Computed values

Calculations on MgCrFeO4 (No. 15) with PBE+U yield a maximum atom-resolved spin moment of 4.300 μB.

Calculations on EuNi2As2 (No. 139) with r2SCAN yield a maximum atom-resolved spin moment of 6.443 μB.

Calculations on Fe3NiP4O16 (No. 6) with r2SCAN yield a maximum atom-resolved spin moment of 4.160 μB.

With r2SCAN, we obtain for Ge2VAsS5 (P3m1) (on the lattice of Ge2VSbS5) a maximum atom-resolved spin moment of 1.938 μB.

With PBE+U, we obtain for MnNi2Sn3O9 (C2/c) a maximum atom-resolved spin moment of 4.570 μB.

Calculations on HgMnV3O10 (No. 12) with r2SCAN yield a maximum atom-resolved spin moment of 2.720 μB.

Calculations on NaLiFe2O4 (No. 74) with PBE+U yield a maximum atom-resolved spin moment of 4.280 μB.

Calculations on LuFe2O4 (No. 12) (biaxial ε∥ = +2%, (001) plane) with HSE06 yield a maximum atom-resolved spin moment of 3.912 μB.

With r2SCAN, we obtain for CaCrGeO5 (No. 15) a maximum atom-resolved spin moment of 2.190 μB.

Calculations on Fe4PbMn3O12 (No. 71) with PBE+U yield a maximum atom-resolved spin moment of 4.250 μB.

Calculations on SrTlMnO4 (No. 19) with r2SCAN yield a maximum atom-resolved spin moment of 1.730 μB.

Calculations on CuMnO2 (No. 2) (P = 10 GPa) with HSE06 yield a maximum atom-resolved spin moment of 3.698 μB. In experiments on CuMnO2 (triclinic, magnetically ordered, P-1) at ambient pressure, the ordered moment is 3.05 μB (powder, for Mn, earlier neutron diffraction).

Calculations on SrMnSb2 (No. 119) (P = 8 GPa) with PBEsol0 yield a maximum atom-resolved spin moment of 4.190 μB. In experiments on SrMnSb2 (orthorhombic Pnma) at ambient pressure, the ordered moment is 4 μB (single crystal, for Mn, 80 K, single-crystal neutron diffraction).

Calculations on alpha-FeSO4 (FM state) with PBE yield a maximum atom-resolved spin moment of 3.325 μB. Experiment gives FeSO4 (orthorhombic, Cmcm) an ordered moment of 4.1 μB (for Fe, 4.2 K).

Calculations on Ag7VO6 (No. 146) with PBE+U yield a maximum atom-resolved spin moment of 0.000 μB.

Calculations on VSnS4 (No. 164) with LDA yield a maximum atom-resolved spin moment of 0.970 μB.

Calculations on Zr10V3Si (P63/mmc) with PBE yield a maximum atom-resolved spin moment of 0.000 μB.

With vdW-DF-C09, we obtain for LiFeAs2O7 (No. 5) a maximum atom-resolved spin moment of 4.002 μB. As measured, LiFeAs2O7 (C2) has an ordered moment of 4.28 μB (for Fe, incommensurate spiral structure, neutron powder diffraction).

With HSE06, we obtain for CdMn2Te3 (No. 156) (uniaxial strain ε = -2% along [0001]) a maximum atom-resolved spin moment of 4.424 μB.

Calculations on Sr2YNi3O7 (No. 25) with PBE+U yield a maximum atom-resolved spin moment of 1.660 μB.

With PBE, we obtain for Sr2V3Ir (No. 194) a maximum atom-resolved spin moment of 0.000 μB.

With LAK, we obtain for SbFeO3 (No. 160) a maximum atom-resolved spin moment of 4.215 μB.

With PBEsol, we obtain for Sr2HfMnO6 (P4/mmm) (+3% uniaxial strain along [100]) (remark: not the ground state) a maximum atom-resolved spin moment of 2.715 μB, a strain energy of 9.641 meV atom⁻¹ and a uniaxial stress (tension positive) of 8.019 GPa.

With rev-vdW-DF2, we obtain for RuBiCl (No. 156) (lattice parameters set to NbBiCl values) a maximum atom-resolved spin moment of 1.606 μB.

Calculations on Rb5Mn2FeO6 (No. 122) with PBE+U yield a maximum atom-resolved spin moment of 4.410 μB.

Calculations on LiEuGdTe3 (No. 62) with PBE+U yield a maximum atom-resolved spin moment of 6.890 μB.

With PBE+U, we obtain for Li2NiZrO4 (No. 12) (uniaxial strain ε = -2.4% along [010]) a maximum atom-resolved spin moment of 1.778 μB.

With PBE, we obtain for Cs2RuCl6 (No. 225) (uniaxial strain ε = +1.5% along [001]) a maximum atom-resolved spin moment of 1.231 μB.

Calculations on Li2NiCr3O8 (R-3m) with r2SCAN yield a maximum atom-resolved spin moment of 2.330 μB.

With PBE+U, we obtain for Tl2MnAlO4 (No. 74) a maximum atom-resolved spin moment of 4.580 μB.

With PBE+U, we obtain for GdPt3Si (P4/nmm) a maximum atom-resolved spin moment of 6.890 μB.

Calculations on Ba2CoB6O12 (No. 148) with PBEsol yield a maximum atom-resolved spin moment of 2.535 μB.